DFT results

Calculations on IrCoMnSi [F-43m] with DFT-r2SCAN yield a pressure coefficient dω/dp of the highest optical phonon of 2.7 cm-1/GPa, a −d ln ω_max/d ln V of 2.27, a lowest mode Grüneisen parameter γi, excluding modes below 50 cm-1 of 1.97 and a bulk modulus of 240 GPa.

With DFT-r2SCAN, we obtain for stannite Cu2ZnGeS4 [I-42m] a pressure coefficient dω/dp of the highest optical phonon of 6.5 cm-1/GPa, a −d ln ω_max/d ln V of 1.46, a lowest mode Grüneisen parameter γi, excluding modes below 50 cm-1 of -0.5 and a bulk modulus of 83 GPa.

Calculations on SnRh2Ca [Fm-3m] with DFT-r2SCAN yield a pressure coefficient dω/dp of the highest optical phonon of 3.0 cm-1/GPa, a −d ln ω_max/d ln V of 1.50, a lowest mode Grüneisen parameter γi, excluding modes below 50 cm-1 of 1.5 and a bulk modulus of 130 GPa.

With r2SCAN+U, we obtain for Ca4CoO6 [R-3c] a pressure coefficient dω/dp of the highest optical phonon of 5.5 cm-1/GPa, a −d ln ω_max/d ln V of 1.16, a lowest mode Grüneisen parameter γi, excluding modes below 50 cm-1 of 0.92 and a bulk modulus of 124 GPa.

Calculations on RuAg6F12 [R-3] with DFT-r2SCAN yield a pressure coefficient dω/dp of the highest optical phonon of -1.0 cm-1/GPa, a −d ln ω_max/d ln V of -0.08, a lowest mode Grüneisen parameter γi, excluding modes below 50 cm-1 of -0.5 and a bulk modulus of 49 GPa.

With r2SCAN+rVV10, we obtain for Sb2Te2S [R-3m] a pressure coefficient dω/dp of the highest optical phonon of -0.5 cm-1/GPa, a −d ln ω_max/d ln V of -0.07, a lowest mode Grüneisen parameter γi, excluding modes below 50 cm-1 of -0.07 and a bulk modulus of 29 GPa.

Experimentally, CaC2 (CaC2-I, tetragonal, I4/mmm) has a bulk modulus of 62 GPa (powder, in situ high-pressure XRD). With DFT-r2SCAN, we obtain for CaC2-III [C2/m] a pressure coefficient dω/dp of the highest optical phonon of 4.8 cm-1/GPa, a −d ln ω_max/d ln V of 0.15, a lowest mode Grüneisen parameter γi, excluding modes below 50 cm-1 of 0.11 and a bulk modulus of 59 GPa.

With DFT-r2SCAN, we obtain for AuLa [Pnma] a pressure coefficient dω/dp of the highest optical phonon of 3.6 cm-1/GPa, a −d ln ω_max/d ln V of 2.10, a lowest mode Grüneisen parameter γi, excluding modes below 50 cm-1 of 1.0 and a bulk modulus of 71 GPa.

Calculations on RhZrP [Pnma] with DFT-r2SCAN yield a pressure coefficient dω/dp of the highest optical phonon of 3.4 cm-1/GPa, a −d ln ω_max/d ln V of 1.94, a lowest mode Grüneisen parameter γi, excluding modes below 50 cm-1 of 1.56 and a bulk modulus of 209 GPa.

With DFT-r2SCAN, we obtain for L12 Pt3Cr a pressure coefficient dω/dp of the highest optical phonon of 2.2 cm-1/GPa, a −d ln ω_max/d ln V of 2.53, a lowest mode Grüneisen parameter γi, excluding modes below 50 cm-1 of 2.46 and a bulk modulus of 236 GPa.

Calculations on ZrCuSiAs-type MnLaAsO with DFT-r2SCAN yield a pressure coefficient dω/dp of the highest optical phonon of 3.8 cm-1/GPa, a −d ln ω_max/d ln V of 0.63, a lowest mode Grüneisen parameter γi, excluding modes below 50 cm-1 of 0.5 and a bulk modulus of 72 GPa.

Calculations on Cd4Te3Se [P-43m] with r2SCAN+rVV10 yield a pressure coefficient dω/dp of the highest optical phonon of 7.6 cm-1/GPa, a −d ln ω_max/d ln V of 2.10, a lowest mode Grüneisen parameter γi, excluding modes below 50 cm-1 of 1.1 and a bulk modulus of 45 GPa.

With DFT-r2SCAN, we obtain for MgCu2SiTeSe3 [Cm] a pressure coefficient dω/dp of the highest optical phonon of 6.5 cm-1/GPa, a −d ln ω_max/d ln V of 1.02, a lowest mode Grüneisen parameter γi, excluding modes below 50 cm-1 of -2.1 and a bulk modulus of 62 GPa.

Experiment gives GaAs (F-43m) a bulk modulus of 74.8 GPa. Calculations on zincblende GaAs [F-43m] with DFT-r2SCAN yield a pressure coefficient dω/dp of the highest optical phonon of 4.4 cm-1/GPa, a −d ln ω_max/d ln V of 1.21, a lowest mode Grüneisen parameter γi, excluding modes below 50 cm-1 of 1.21 and a bulk modulus of 73 GPa.

Calculations on Sn2Co3S2 [R-3m] with DFT-r2SCAN yield a pressure coefficient dω/dp of the highest optical phonon of 4.1 cm-1/GPa, a −d ln ω_max/d ln V of 1.09, a lowest mode Grüneisen parameter γi, excluding modes below 50 cm-1 of 0.6 and a bulk modulus of 112 GPa.

With r2SCAN+U, we obtain for VMnMg14O16 [P4/mmm] a pressure coefficient dω/dp of the highest optical phonon of 3.5 cm-1/GPa, a −d ln ω_max/d ln V of 0.92, a lowest mode Grüneisen parameter γi, excluding modes below 50 cm-1 of 0.35 and a bulk modulus of 167 GPa.